Simulation summary

* In<sub>4</sub>AlP<sub>3</sub>Sb<sub>2</sub> (R3m, no. 160), (010) slab, thickness t = 6.4 Å: DFT (PBE) electron affinity 4.5 eV
* ScAlN2 (P3m1), (11-20) surface, 10.0 Å film: DFT (PBEsol) electron affinity 2.1 eV
* alpha-cristobalite-like CO2 (P41212), (001) surface, 4.2 Å film: WC electron affinity 3.9 eV
* W<sub>4</sub>Se<sub>7</sub>S (R3m, no. 160), atomically thin sheet, 2-layer: r2SCAN meta-GGA (remark: doubtful) electron affinity 3.6 eV
* As2Te3, sheet: DFT-LDA electron affinity 3.7 eV
* akimotoite (magnesium metasilicate) (R-3, no. 148), (11-20) slab, thickness t = 9.4 Å: r2SCAN meta-GGA electron affinity 2.6 eV
* In2CTe (R3m), (11-20) surface, 7.9 Å film: DFT (PBEsol) electron affinity 4.2 eV
* gallium mononitride (GaN), (110) surface slab, thickness: approx. 10 Å: DFT (PBE) electron affinity 4.0 eV
* InGaSe2, Pb substituting for In in a sheet, 1 in 9: r2SCAN meta-GGA (remark: doubtful) electron affinity 4.8 eV
* alpha-germanium(II) telluride, (11-20) slab, thickness t = 4.2 Å: DFT-LDA electron affinity 4.1 eV; vs measured: GeTe (R3m): electron affinity = 4.2 eV (2e+20 carriers per cm³, from Al-Al2O3-GeTe junction, tunnelling)
* WMoSTe<sub>3</sub> (Pmc2<sub>1</sub>, no. 26), atomically thin sheet, 2-layer: MS2 (remark: doubtful) electron affinity 3.7 eV
* PbSnSeTe (R3m, no. 160), (11-20) slab, thickness t = 4.4 Å: HSEsol electron affinity 3.5 eV
* aluminium monosulfide (AlS), substitutional cadmium on the aluminum site in a sheet, on 1 of 18 sublattice sites: r2SCAN meta-GGA (remark: doubtful) electron affinity 5.5 eV
* hafnium(IV) silicate (HfSiO<sub>4</sub>) (F-43m, no. 216), (110) slab, thickness t = 5.8 Å: DFT (PBE) electron affinity 4.5 eV
* CdI2-type platinum(IV) selenide, atomically thin sheet, thickness 1 layer: LDA+SOC electron affinity 4.6 eV
* Al<sub>2</sub>SbP (R3m, no. 160), (11-20) slab, thickness t = 8.2 Å: HSE06 hybrid DFT electron affinity 4.0 eV
* Pb<sub>2</sub>SnSeTe<sub>2</sub> (Imm2, no. 44), (100) slab, thickness t = 6.7 Å: HSE06 hybrid DFT (remark: doubtful: the step to a band edge, which was taken from another method's bands, may not hold here) electron affinity 4.2 eV
* LiBeAs (P4/nmm, no. 129), (100) slab, thickness t = 5.6 Å: AM05 electron affinity 3.8 eV
* Sr<sub>2</sub>ZrSnO<sub>6</sub> (P4/mbm, no. 127), (100) slab, thickness t = 8.7 Å: rev-vdW-DF2 electron affinity 4.1 eV
* GeMg2Se3 (P-3m1), (11-20) surface, 3.9 Å film: HSE06 hybrid DFT electron affinity 3.3 eV
* zincblende gallium monophosphide, (110) slab, thickness t = 5.8 Å: r2SCAN meta-GGA electron affinity 5.0 eV; vs measured: electron affinity = 3.74 eV ((110) face, photoemission ionisation energy less the band gap)
* BiSb<sub>5</sub>Te<sub>9</sub> (Cm, no. 8), atomically thin sheet, 2-layer: r2SCAN+rVV10 electron affinity 4.3 eV
* wurtzite indium monoantimonide, (11-20) slab, thickness t = 4.7 Å: DFT (PBE) electron affinity 3.6 eV; vs measured: InSb (phase not stated): electron affinity = 4.59 eV (77 K)
* Pt<sub>4</sub>Tl<sub>2</sub>Bi<sub>3</sub>I<sub>3</sub> (Cm, no. 8), atomically thin sheet, thickness 1 layer: HSE06 hybrid DFT (remark: doubtful) electron affinity 3.5 eV
* HfZrO4 (I41/a), (110) surface, 7.1 Å film: RPBE electron affinity 2.0 eV
* CsLiS (P6<sub>3</sub>/mmc, no. 194), (11-20) slab, thickness t = 4.3 Å: HSE06@PBE electron affinity 1.2 eV
* Pt<sub>4</sub>SeS<sub>7</sub> (P3m1, no. 156), atomically thin sheet, 3-layer: PBE+D3(BJ) (remark: doubtful) electron affinity 5.0 eV
* Cu<sub>4</sub>TiS<sub>4</sub> (I-42m, no. 121), (001) slab, thickness t = 5.2 Å: DFT (PBEsol) electron affinity 4.3 eV
* WTiO<sub>4</sub> (Imm2, no. 44), (100) slab, thickness t = 8.0 Å: DFT (PBEsol) electron affinity 3.3 eV
* CaGeN2 (I-42d), (110) surface, 5.7 Å film: HSE06@PBE electron affinity 2.3 eV
* Sc<sub>3</sub>AlN<sub>4</sub> (R-3m, no. 166), (11-20) slab, thickness t = 6.2 Å: DFT (PBEsol) electron affinity 2.7 eV
* HfSnO<sub>4</sub> (Pnc2, no. 30), (010) slab, thickness t = 7.3 Å: vdW-DF-C09 electron affinity 5.3 eV